{"compound": "PtSe", "space_group": "P63/mmc", "method": "DFT (PBEsol)", "average volume per atom [Å³ per atom]": 18.3}
{"compound": "TiPo", "space_group": "P63/mmc", "method": "DFT-LDA", "average volume per atom [Å³ per atom]": 22.4, "experiment": "volume 22.66 Å³/atom (diffraction)"}
{"compound": "LaRu2GeP", "space_group": "I4mm", "method": "PET-OMat-S (machine-learned potential)", "average volume per atom [Å³ per atom]": 18.1}
{"compound": "Ti5Zn2Al", "space_group": "I4/mmm", "method": "PET-MAD-S 1.6 (machine-learned potential)", "average volume per atom [Å³ per atom]": 15.9}
{"compound": "Ba2Sr2HfTiS8", "space_group": "Amm2", "method": "MACE-MPA-0 (machine-learned potential)", "average volume per atom [Å³ per atom]": 25.8}
{"compound": "SrPb3Cu2O6", "space_group": "C2", "method": "DFT (PBEsol)", "average volume per atom [Å³ per atom]": 14.6}
{"compound": "K4Pd2TeSe3", "space_group": "Cm", "method": "hybrid DFT (HSE06)", "average volume per atom [Å³ per atom]": 29.7}
{"compound": "TaCu", "space_group": "P4/nmm", "method": "PET-MAD-S 1.6 (machine-learned potential)", "average volume per atom [Å³ per atom]": 14.9}
{"compound": "Ti4CrAlC2", "space_group": "P-6m2", "method": "MACE-MPA-0 (machine-learned potential)", "average volume per atom [Å³ per atom]": 13.7}
{"compound": "strontium hexafluorotitanate", "space_group": "R-3m", "method": "hybrid DFT (HSE06)", "average volume per atom [Å³ per atom]": 13.2}
{"compound": "MgZn2S2Te", "space_group": "Imm2", "method": "DFT (r2SCAN)", "average volume per atom [Å³ per atom]": 23.5}
{"compound": "Ti4RuAlN2", "space_group": "P-6m2", "method": "DFT (PBEsol)", "average volume per atom [Å³ per atom]": 12.4}